{"compound": "Ni5Rh2Cu2", "space_group": "C2/m", "method": "r2SCAN + SOC", "magnetic anisotropy energy density [MJ/m³]": 0.070, "magnetic anisotropy energy (MAE) [meV per magnetic atom]": 0.0065}
{"compound": "full-Heusler Fe₂NbAl", "space_group": "Fm-3m, cubic", "method": "HSE06 + SOC", "intrinsic electron or hole concentration at 600 K [cm^-3]": 6.7e+14, "intrinsic electron or hole concentration at 900 K [cm^-3]": 5.5e+16}
{"compound": "hexagonal CePt₂B", "space_group": "P6₂22, hexagonal", "method": "r2SCAN", "average volume of cerium atoms by Bader partitioning [Å^3]": 18.6, "average volume of platinum atoms by Bader partitioning [Å^3]": 21.6, "average volume of boron atoms by Bader partitioning [Å^3]": 7.3}
{"compound": "rhombohedral Sb₂Te₂Se", "space_group": "R3m, rhombohedral", "system": "electrons as charge carriers", "method": "r2SCAN + SOC", "remark": "The undoped crystal's own electrons and holes change the coefficient by 10 μV/K or more up to 10¹⁸ per cm³ at 300 K, up to 10¹⁹ at 600 K and up to 10²⁰ at 900 K, and the second set's often at heavier doping and lower temperature too. Those values, of which some even have their sign reversed, hang on the gap, and on giving electrons and holes the same relaxation time. r2SCAN usually makes a gap too narrow. HSE06 gives these bands a gap of 0.28 eV", "peak relaxation-time-normalized power factor at 600 K with S at least 100 μV K⁻¹ in absolute value [×10¹⁰ W/(m K² s)]": 45}
{"compound": "RhSbS", "space_group": "P213", "method": "GW (G0W0@r2SCAN)", "theoretical min. direct gap [eV]": 1.64, "theoretical band gap including spin-orbit coupling [eV]": 1.29, "theoretical lowest direct energy gap with spin–orbit effects [eV]": 1.58}
{"compound": "tetragonal Ni₄RhPt₄", "space_group": "I4/mmm, tetragonal", "method": "r2SCAN", "zz component of the Pt electric-field-gradient tensor in its principal axis system [×10²¹ V/m²]": 2.24, "EFG asymmetry (Pt)": 0.04}
{"compound": "orthorhombic Ce₄O₄Se₃", "space_group": "Amm2, orthorhombic", "method": "HSE06", "theoretical min. direct gap [eV]": 1.77, "measured": "optical gap = 1.7 eV (powder, diffuse reflectance)"}
{"compound": "tetragonal Ni₄PdCu₄", "space_group": "I4/mmm, tetragonal", "method": "r2SCAN + SOC", "magnetic anisotropy energy density [MJ/m³]": 0.25, "magnetic anisotropy energy (MAE) [meV per magnetic atom]": 0.041}
{"compound": "Cd4MnSe5", "space_group": "I-4", "method": "r2SCAN + SOC", "mL(Mn) with spins along the c direction [Bohr magnetons]": 0.011, "local orbital moment on Mn for spin quantisation along the a axis [Bohr magnetons]": 0.011}
{"compound": "rock-salt PbTe", "space_group": "Fm-3m", "system": "Co on Pb's site", "method": "r2SCAN+rVV10 with HSE06 band edges", "remark": "further charges may be stable", "acceptor ionization energy (0/−1) [eV]": 0.80, "(0/−1) charge transition level below the CBM [eV]": 0.35}
{"compound": "tetradymite-type Bi₂Te₂Se", "system": "Mn(Bi) defect, defect formation energy minimized over growth conditions", "method": "r2SCAN+rVV10 with HSE06 band edges", "formation energy at the VBM for charge state +1 [eV]": 0.80, "formation energy at the VBM for charge state 0 [eV]": 0.85, "formation energy at the VBM for charge state -1 [eV]": 0.96}
{"compound": "tetragonal VPd₉Al₂", "space_group": "P4/mmm, tetragonal", "method": "r2SCAN + SOC", "mL(V) with spins along the c direction [Bohr magnetons]": 0.013, "local orbital moment on V for spin quantisation along the a axis [Bohr magnetons]": 0.011}
{"compound": "orthorhombic La₂RuAu", "space_group": "Amm2, orthorhombic", "method": "r2SCAN", "zz component of the Ru electric-field-gradient tensor in its principal axis system [×10²¹ V/m²]": 4.41, "zz component of the Au electric-field-gradient tensor in its principal axis system [×10²¹ V/m²]": 20.6, "EFG asymmetry (Au)": 0.49}
{"compound": "orthorhombic antiperovskite Ca₃GeO", "space_group": "Pnma, orthorhombic", "method": "r2SCAN", "electron polaron mass [m_e]": 0.16, "hole polaron effective mass [m_e]": 0.17}
{"compound": "Li2GeO3", "space_group": "Cmc21", "system": "interstitial Ge", "method": "r2SCAN with HSE06 band edges", "remark": "further charges may be stable", "zero-phonon line (ZPL) for electron capture at q = +4 [eV]": 3.77, "reorganization energy for electron capture by the q = +4 defect [eV]": 1.31, "mean phonon energy of the q → q − 1 electron-capture transition with q = +4 [meV]": 46, "lower bound on the HR factor for electron capture at charge +4": 28.5, "classical nonradiative multiphonon (NMP) barrier for electron capture in charge state +4 [eV]": 1.15, "vertical emission energy for radiative electron capture by the +4 state [eV]": 2.46}
{"compound": "hexagonal V₂GeN", "space_group": "P6₃/mmc, hexagonal", "method": "r2SCAN", "remark": "The state that began with all its spins parallel has moments of quite other sizes, and lies 45 meV per spin above this order in r2SCAN, which is far less than in the model. So its spins don't follow the model, and none of these values can be relied on", "lowest magnon velocity [km s⁻¹]": 53}